formula, space group, case, experiment, method, remark, result
SnSb, No. 164, -, SnSb (Fm-3m): volume 28.79 Å³/atom (diffraction), r²SCAN+rVV10, -, volume 28.9 A^3/atom
cubic perovskite CsZnF3, -, -, -, r2SCAN, -, theoretical bandgap 4.62 eV
LuAgSe2, P3m1, -, -, HSE06, -, ΔEf -1.36 eV atom⁻¹
quartz-type BPO4, No. 152, gap: G0W0, -, "the Bethe-Salpeter equation (on r²SCAN's bands, from G0W0's gap)", -, theoretical first bright exciton energy (based on the G0W0 gap) 10.75 eV
YRh3Ga2, No. 191, -, -, r²SCAN+rVV10, -, "signed spin polarisation of the current (majority +, minority −) 0.0 %; √⟨v_F²⟩ 5.78 10⁵ m/s; smallest principal value of the plasma frequency tensor 2.81 eV; ρλ figure of merit 13.0 10⁻¹⁶ Ω m²; resistivity–mean free path product along the most favorable axis 6.3 10⁻¹⁶ Ω m²; product of bulk resistivity and mean free path along the least favourable axis 28.5 10⁻¹⁶ Ω m²"
ThRhIn5, No. 123, -, -, "phonons alone in PBEsol, at 300 K", -, 300 K mean free path of conduction electrons 8.7 nm
Ca2BN2I, No. 166, -, -, r2SCAN, -, volume 20.1 A^3/atom
YGaI, P-3m1, -, -, "r²SCAN+rVV10, for the best-conducting or the mean polarisation", -, photon energy at which the interband ε2 reaches 1 for the best-conducting or the mean polarization 0.61 eV
KLa2PaO6, No. 164, temperature: 300, -, "Boltzmann equation in PET-MAD, on a structure that the potential relaxed and DFT didn't", -, "relative weight of the Wigner coherence term in κ_lat at 300 K (BTE with an ML interatomic potential) 12 %; 4ph share of the total scattering rate of heat-carrying phonons at 300 K (phonon BTE with an ML potential) 7 %; phonon mean free path at 50% cumulative lattice thermal conductivity at 300 K (BTE, machine-learning potential) 9.1 nm"
MgTi3ON3, No. 123, -, -, r2SCAN, -, ΔEf -2.14 eV atom⁻¹
SrCuAs, No. 194, -, -, r2SCAN, -, shear modulus μ 47 GPa; Young's modulus (Y) 112 GPa
K4CuO2I, No. 40, -, -, r2SCAN, -, mass density 2.82 g/cm^3; energy relative to the most stable decomposition products 76 meV per atom; cohesive energy 3.03 eV atom⁻¹
Tl-2201 (Tl2Ba2CuO6), No. 139, "wavelength: 633, thickness: 200", -, PBEsol, -, "minimum principal-axis plasma energy ħω_p,min 0.34 eV; photon-energy span of the optically clear window above the lowest-lying plasmon mode 0.56 eV; reflectance R at λ = 633 nm 20 %; Q_LSP (−ε′/ε″) at 633 nm 0.00; lightness L* 52; a* 3"
ZrOF2·2H2O, No. 58, -, -, r²SCAN+rVV10, without LO-TO splitting, highest-frequency Γ mode without LO–TO splitting 3397 cm^-1
K4Nb3SbO12, No. 166, -, -, r2SCAN, -, volume 12.7 A^3/atom
Ra2PtGa, No. 160, -, -, r2SCAN, -, site magnetic moment (max.) 0.03 μB; magnetization 0.03 T; magnitude of the spin polarization at the Fermi level 15 %
Na6As2S7, No. 146, -, -, r2SCAN, without LO-TO splitting, highest-frequency Γ mode without LO–TO splitting 433 cm^-1
GeF3, No. 2, -, -, r2SCAN, -, shear modulus μ 18 GPa; Young's modulus (Y) 42 GPa
BiTeI, P3m1, -, density 6.91 g/cm³, vdW-DF3-opt2, -, mass density 6.78 g/cm^3; energy relative to the most stable decomposition products -32 meV per atom
CsZnSb2, No. 14, -, -, r2SCAN, -, energy relative to the most stable decomposition products 31 meV per atom; cohesive energy 2.18 eV atom⁻¹
Ti2NbB4, No. 25, -, -, "phonons alone in r²SCAN, at 300 K", -, r2SCAN electron mean free path at 300 K 17.1 nm
Sb2S6O21, No. 2, -, -, r²SCAN+rVV10, -, mass density 3.35 g/cm^3; energy relative to the most stable decomposition products -11 meV per atom; cohesive energy 4.23 eV atom⁻¹
PrRe2B2, No. 70, -, -, r2SCAN, -, ΔEf -0.25 eV atom⁻¹
Cs2AgAuCl6, No. 139, -, -, HSE06, -, net spin moment 0.00 μ_B/atom